Computed values

ordered InGa0.5Al0.5S3 (P-6m2, #187), at p = 1 GPa by GW (G0W0 from PBE) (remark: doubtful: the step to a band edge, which was taken from another method's bands, may not hold here) -> computed smallest direct gap 1.006 eV
ordered Mg0.5Zn0.5O (Ima2, #46), ε_[010] = +0.75%, uniaxial by HSE06@PBE -> computed smallest direct gap 3.577 eV; vs measured: Mg0.5Zn0.5O (alloy, P63mc): band gap = 4.5 eV (film)
ordered Hf0.25Zr0.75S2 (P1, #1), uniaxial strain ∥ [100]: -2.4%, transverse dimensions constant by HSE06@PBE -> computed smallest direct gap 1.919 eV
InAsNi2O6 (R3, #146) by HSEsol -> computed smallest direct gap 2.567 eV, largest spin moment on one atom 1.676 μB
ordered Sn0.5Ge0.5ZrO4 (Pmm2, #25) by HSE06@PBE -> computed smallest direct gap 2.282 eV
BAlP2 (R3m, #160) by HSE06@PBE -> computed smallest direct gap 2.374 eV
wurtzite aluminum phosphide, at p = 4 GPa by PBEsol+D3(BJ) -> computed smallest direct gap 2.468 eV; vs measured: AlP (cubic, F-43m) at ambient pressure: smallest direct gap = 3.6 eV (4.2 K, at Γ point)
BaFe2TiO6 (R3), on the lattice of BaFe2HfO6 by r²SCAN -> computed smallest direct gap 1.653 eV